Calculated properties

Mo₃VSTe₇ (P3m1) was studied in DFT-PBE, where its density of states N(E) averaged over approximately EF ± 0.4 eV equals 0.267 states/eV per atom, its spin polarization near the Fermi level equals -15.27 % and its maximum site-projected spin moment equals 1.160 Bohr magnetons.

Within PET-MAD-S 1.6 (machine-learned potential), CoSc₆Te₂ (P-62m) (-0.5% uniaxial strain along [0001]) is found to have a mean atomic volume of 21.5 Å^3/atom.

Within DFT-PBEsol, an ultrathin sheet of GeBiSbTe₄ (+3% biaxial strain in its plane) (remark: doubtful) is found to have an ionisation energy of 4.85 eV.

Within PBE+D4, KI (P6₃/mmc) (at 1 GPa) is found to have a K0 of 17 GPa. When KI (Fm-3m) at ambient pressure is measured, the bulk modulus is 12.3 GPa (single crystal, 298 K, from single-crystal elastic constants).

Within AM05, hexagonal close-packed Ti is found to have a mean atomic volume of 16.8 Å^3/atom. As measured, Ti (P63/mmc) has a volume of 17.66 Å³/atom (diffraction).

ordered Sc₀.₅Al₀.₅N (P-6m2) (on the lattice of GaAlN2) was studied in DFT-PBE, where its directionally averaged hole effective mass (harmonic mean) equals 0.360 m_0.

MoZrN₂ (P-6m2) (+1% biaxial strain in the (0001) plane, other dimensions held) was studied in PET-OMAD-S (machine-learned potential), where its energy relative to the unstrained structure equals 4.233 meV/atom and its average in-plane stress (σxx + σyy)/2 (tensile > 0) equals 5.272 GPa.

Ni₃IrGeSi₃ (Pm) was studied in DFT-r2SCAN, where its density of states N(E) averaged over approximately EF ± 0.2 eV equals 0.254 states/eV per atom.

Within DFT-r2SCAN, Cd₂Au₃ (P-3m1) (remark: doubtful: it includes the strain energy of another functional's geometry) is found to have a heat of formation of -0.14 eV/atom.

Cu3O4 (I41/amd) was studied in DFT-PBEsol, where its mean atomic volume equals 10.2 Å^3/atom.

Within rev-vdW-DF2, Sn5C4Ge (R3m) (remark: doubtful) is found to have a density of states N(E) averaged over approximately EF ± 0.2 eV of 0.162 states/eV per atom.

Within DFT (LDA), PbGe₃ (P3m1) is found to have a K0 of 57 GPa.

Within PBE+D3(BJ), SnPtS4 (P-3m1) (+1.5% biaxial strain in the (0001) plane) is found to have a theoretical band gap of 0.39 eV.

BeLiAs (P4/nmm) was studied in DFT (LDA), where its directionally averaged hole effective mass (harmonic mean) equals 0.286 m_0.

TiHfSr₂O₆ (P4/m) was studied in MACE-MPA-0 (machine-learned potential), where its stiffness matrix element C44 equals 99.39 GPa, its Poisson's ratio from the Hill-averaged bulk and shear moduli equals 0.243, its polycrystalline longitudinal sound velocity equals 6.864 km s⁻¹, its aggregate shear-wave velocity VS equals 4.000 km s⁻¹ and its Debye temperature (elastic) equals 560.4 K.

CaCl2-type CaBr2 (Pnnm) (-1.2% biaxial strain in the (100) plane) was studied in DFT-PBEsol, where its electron effective mass equals 0.79 m_0.

Within DFT-PBEsol, Fe₄O₃F₅ (Amm2) (-1.5% uniaxial strain along [010]) is found to have a theoretical band gap of 0.00 eV.

V₂NbTaO₁₀ (P4) (+2.4% uniaxial strain along [001]) was studied in DFT (LDA), where its theoretical direct gap Eg,dir equals 1.750 eV.

TiZrBa₂O₆ (Fm-3m) (+1% uniaxial strain along [001]) was studied in PET-MAD-S 1.6 (machine-learned potential), where its mean atomic volume equals 13.8 Å^3/atom.

Within PW91, PbCdSe₂ (P4/mmm) is found to have a heat of formation of -0.50 eV/atom.

Within GFN1-xTB (tight binding), Mo₃LiS₆ (P-3m1) (at 3 GPa) is found to have a mean atomic volume of 15.5 Å^3/atom.

Within DFT (LDA), ordered Ge₀.₈₇₅Si₀.₁₂₅ (Pmm2) (-3% biaxial strain in the (100) plane) is found to have an energy relative to the unstrained structure of 22.57 meV/atom and an average in-plane stress (σxx + σyy)/2 (tensile > 0) of -5.605 GPa.

NiTiHf₂Si₈ (Pm) (+1.5% biaxial strain in the (001) plane) was studied in DFT-PBEsol, where its density of states N(E) averaged over approximately EF ± 0.4 eV equals 0.291 states/eV per atom, its energy relative to the unstrained structure equals 3.612 meV/atom and its average in-plane stress (σxx + σyy)/2 (tensile > 0) equals 2.436 GPa.

Within DFT-PBEsol, ordered Sn₀.₄Si₀.₆ (Cm) (+2% biaxial strain in the (001) plane) is found to have a density of states N(E) averaged over approximately EF ± 0.2 eV of 0.065 states/eV per atom, an energy relative to the unstrained structure of 7.460 meV/atom and an average in-plane stress (σxx + σyy)/2 (tensile > 0) of 2.347 GPa.

Al₁₂Co₁₆Mg (I-43m) was studied in DFT-PBE, where its heat of formation equals -0.21 eV/atom.

Within PBE+U, EuFe6In6 (Immm) is found to have a mean atomic volume of 17.8 Å^3/atom.

anatase (TiO₂) was studied in vdW-DF-cx, where its theoretical direct gap Eg,dir equals 2.422 eV. As measured, TiO2 (I41/amd) has a smallest direct gap of 3.5 eV (anatase).

FeMgO₂ (P4/mmm) was studied in DFT-PBEsol, where its heat of formation equals -1.61 eV/atom.

Within rev-vdW-DF2, orthorhombic GeSe (-2% biaxial strain in the (100) plane) is found to have a longest Ge–X distance (X = first-shell neighbor) of 2.594 angstrom and a relative change in the (100) interplanar spacing of 0.590 %.

Within DFT-r2SCAN, W₂Mg (Fd-3m) is found to have a K0 of 173 GPa.

An ultrathin sheet of Ni₂CdBr₆ (+2% uniaxial strain in its plane, at right angles to a shortest lattice vector, other dimensions held) was studied in MACE-MPA-0 (machine-learned potential), where its energy relative to the unstrained structure equals 1.828 meV/atom and its 2D uniaxial stress σ (positive in tension) equals 0.676 N/m.

ZnScGaO4 (R3m) was studied in BLYP (remark: doubtful), where its directionally averaged hole effective mass (harmonic mean) equals 1.325 m_0.